First-principles data

## Li2PdH4 in I4/mmm
DFT-r2SCAN results
directionally averaged hole effective mass (harmonic mean): 1.325 m₀

## niobium stannide in Pm-3m, -1% biaxial strain in the (111) plane
PW91 results
remark: doubtful
avg. Fermi velocity vF: 2.978 10⁵ m/s

## ScB2N3 in P63/mmc
rev-vdW-DF2 results
formation enthalpy: 0.2 eV/atom

## Al2B2N3Sb in Amm2
MACE-MPA-0 (machine-learned potential) results
remark: doubtful: it relaxed to a cell whose proportions differ from the given one's by over 8%; without LO-TO splitting
highest phonon wavenumber at q = 0 (without LO–TO splitting): 1105 cm⁻¹

## Li2OsFeN6 in R-3, at 4 GPa
r2SCAN+rVV10 results
DOS within ~0.2 eV of EF: 0.372 states/eV per atom
near-EF spin polarization: -53.26 %
maximum spin magnetic moment on a single atom: 2.131 μB

## CrFeCoNi in Pmm2
MEAM (force field) results
atomic volume: 11 Å^3/atom

## α-antimony(III,V) oxide
HSEsol results
calculated energy gap: 3.1 eV
measured: band gap = 3.26 eV (powder, UV-vis absorption at room temperature)

## Mg2CdZn3O6 in Cm, -2.25% uniaxial strain along [001], other dimensions held
DFT-r2SCAN results
electron effective mass: 0.25 m₀

## lanthanum aluminum oxide in I4/mcm, +3% biaxial strain in the (001) plane, other dimensions held
PET-MAD-S 1.6+D3(BJ) (machine-learned potential) results
E_strain: 25.08 meV atom⁻¹
direction-averaged in-plane stress σip (positive for tension): 11.50 GPa

## germanium oxide in Pa-3
DFT-PBE results
atomic volume: 9 Å^3/atom
measured: GeO2 (P42/mnm): volume = 9.20 Å³/atom (diffraction)

## CdZnO2 in P3m1, -2.25% biaxial strain in the (0001) plane, other dimensions held
r2SCAN+rVV10 results
calculated direct band gap: 0.338 eV

## MgTaReZn in F-43m
DFT-PBEsol results
DOS within ~0.2 eV of EF: 0.491 states/eV per atom
avg. Fermi velocity vF: 5.595 10⁵ m/s

## PdCu5 in C2/m, -0.8% biaxial strain in the (010) plane
PBE+SOC results
DOS within ~0.2 eV of EF: 0.311 states/eV per atom

## ilmenite LN
PET-OMAD-S (machine-learned potential) results
atomic volume: 11 Å^3/atom
measured: volume = 11.26 Å³/atom (diffraction)

## zinc tin nitride in P-6m2
PBE+D3(BJ) results
formation enthalpy: 0.7 eV/atom

## cubic perovskite lead metastannate
DFT-PBEsol results
atomic volume: 14 Å^3/atom
measured: PbSnO3 (Fd-3m): volume = 15.39 Å³/atom (diffraction)

## Fe7Sn4 in P-6m2
DFT (LDA) results
remark: doubtful: it includes the strain energy of another functional's geometry
formation enthalpy: 0.2 eV/atom

## Zr2InS3 in P-3m1
DFT-PBEsol results
remark: doubtful: it includes the strain energy of another functional's geometry
formation enthalpy: -1.3 eV/atom

## CrNiBr6, sheet
DFT-HSE06 results
remark: doubtful: this k-mesh is coarse for a metal
vacuum work function: 7.0 eV

## ZrTiP2Cl2, free-standing 2D crystal
DFT-HSE06 results
remark: doubtful
IP: 7.0 eV

## GeSiO4 in C2, at 3 GPa
r2SCAN+D3(BJ) results
remark: doubtful
directionally averaged hole effective mass (harmonic mean): 3.561 m₀

## MnTaSe2Te2 in P-6m2
rVV10 results
remark: not the ground state
cell length a: 3.580 Å
c: 13.22 Å
ρ: 7.345 g/cm3
mean NN distance: 2.669 Å

## 1T-hafnium diselenide, +0.5% biaxial strain in the (0001) plane
PBE+D3(BJ) results
remark: without LO-TO splitting
highest phonon wavenumber at q = 0 (without LO–TO splitting): 218 cm⁻¹

## Mn3Co3Pt2 in P4mm, -2.4% uniaxial strain along [110]
PET-OMat-S (machine-learned potential) results
remark: not the ground state
atomic volume: 13 Å^3/atom

## Zr2HfO6 in P-3m1, on the lattice of Zr2TiO6
DFT-PBE results
calculated direct band gap: 3.852 eV

## TiGeSi in Fdd2, at 4.5 GPa
WC results
DOS within ~0.2 eV of EF: 0.365 states/eV per atom

## GaAlSb2 in P3m1
DFT-PBE results
remark: doubtful: the gap is so narrow that the bands may be crossed or inverted
calculated energy gap: 0.1 eV

## TaNbC2 in Pmm2, on the lattice of TaNbN2
r2SCAN+rVV10 results
DOS within ~0.2 eV of EF: 0.709 states/eV per atom
avg. Fermi velocity vF: 4.005 10⁵ m/s

## KLi2AsO4 in I-42m
PBE+D3(BJ) results
electron effective mass: 0.55 m₀

## β-FeB in Pnma, spins alternating (010) planes
revPBE results
DOS within ~0.2 eV of EF: 0.772 states/eV per atom
maximum spin magnetic moment on a single atom: 1.338 μB
E − EFM (reference started ferromagnetic): 65.31 meV per Fe atom
measured: FeB (Pnma): ordered moment = 1.1 μB (for Fe, 4 K, magnetisation)

## SiGeN2F2 in Cmmm
GW (G0W0 from PBE) results
calculated direct band gap: 3.508 eV

## Be2Zn2SeSTe2 in P3m1
DFT-PBEsol results
cell length a: 3.913 Å
c: 13.04 Å
ρ: 4.946 g/cm3
mean NN distance: 2.361 Å